First-principles data

Within PBE, In2Ga3N5 [C2] is found to have a volume per atom of 13.3 A^3/atom.

WNbS3Se [P3m1] was studied in PBE+D3(BJ), where its volume per atom equals 18.6 A^3/atom.

Within MACE-MPA-0 (machine-learned potential), thortveitite-type Ca2As2O7 [C2/m] is found to have a volume per atom of 15.0 A^3/atom.

Within PBE, GeSi7 [Cmm2] is found to have a volume per atom of 22.1 A^3/atom.

ScInBi2O6 [R3] was studied in LDA, where its volume per atom equals 13.7 A^3/atom.

WPBr [P-6m2] was studied in PBE+D3(BJ), where its volume per atom equals 17.8 A^3/atom.

Ge2ZrTiO6 [P4/mmm] was studied in SevenNet-0 (machine-learned potential), where its volume per atom equals 13.1 A^3/atom.

LaTaO4 [Cmc21] was studied in PET-MAD-S 1.6+D3(BJ) (machine-learned potential), where its volume per atom equals 13.5 A^3/atom. In the lab, it shows a volume of 13.72 Å³/atom (diffraction).

GaBAsSb [R3m] was studied in PBE, where its volume per atom equals 20.9 A^3/atom.

Within PBEsol, SnGe3Se2Te2 [C2/m] is found to have a volume per atom of 24.9 A^3/atom.

Within PBEsol, LaScInN3 [Imm2] is found to have a volume per atom of 14.4 A^3/atom.

Within MACE-MPA-0 (machine-learned potential), Pb2TiSnO6 [Pmm2] (at 4 GPa) is found to have a volume per atom of 13.2 A^3/atom.

Within PET-OMat-S (machine-learned potential), Li2NbAsO6 [R-3] is found to have a volume per atom of 10.0 A^3/atom.

Within LDA, VMoS2Se2 [P-6m2] is found to have a volume per atom of 17.9 A^3/atom.

Within PET-OMat-S (machine-learned potential), CaZnSeTe [R3m] is found to have a volume per atom of 33.0 A^3/atom.

Within r2SCAN, scandium niobate [P-4m2] is found to have a volume per atom of 10.6 A^3/atom.

Hf3Ge3N8 [R3] was studied in PET-OMat-S (machine-learned potential), where its volume per atom equals 13.6 A^3/atom.

MoSSe [P63mc] (+2.4% equibiaxial strain in (0001)) was studied in rev-vdW-DF2, where its volume per atom equals 20.2 A^3/atom.

In4Te2SeS [P3m1] was studied in PBE+D3(BJ), where its volume per atom equals 31.8 A^3/atom.

alpha-titanium (at p = 2 GPa) was studied in PBE, where its volume per atom equals 17.1 A^3/atom. In experiments on Ti (P63/mmc) at ambient pressure, the volume is 17.64 Å³/atom (diffraction).

Li2Ga2SeTe3 [Fmm2] (at p = 4.5 GPa) was studied in MACE-MPA-0 (machine-learned potential), where its volume per atom equals 23.1 A^3/atom.

Fe4PtNi3 [C2/m] (-1% equibiaxial strain in (001)) was studied in EAM (force field), where its volume per atom equals 11.3 A^3/atom.

Within SevenNet-0+D3(BJ) (machine-learned potential), Cu2InAlO4 [C2/m] is found to have a volume per atom of 12.0 A^3/atom.

MgZnSn2O6 [R3] was studied in SevenNet-0 (machine-learned potential), where its volume per atom equals 11.8 A^3/atom.

HfSnS4 [P3m1] (-2% equibiaxial strain in (0001)) was studied in PBE+D3(BJ), where its volume per atom equals 21.6 A^3/atom.

Within WC, CoAu3AgCd3 [P4mm] is found to have a volume per atom of 17.0 A^3/atom.

NiFe [Pm-3m] was studied in PBEsol, where its volume per atom equals 11.0 A^3/atom. Experimentally, NiFe (P4/mmm) has a volume of 11.49 Å³/atom (diffraction).

wurtzite beryllium telluride [P63mc] was studied in GFN1-xTB (tight binding), where its volume per atom equals 21.4 A^3/atom.

Within MACE-MPA-0 (machine-learned potential), CuCdSn2O6 [R3] (at 10 GPa) is found to have a volume per atom of 11.8 A^3/atom.

Within PBE, Pd2AuBi [Fm-3m] is found to have a volume per atom of 18.7 A^3/atom.

PtNi3SiGe3 [Pm] was studied in r2SCAN, where its volume per atom equals 13.8 A^3/atom.

CsLiH4SO5 [Cm] was studied in MACE-MPA-0 (machine-learned potential), where its volume per atom equals 13.7 A^3/atom. Measurements on it find a volume of 12.84 Å³/atom (diffraction).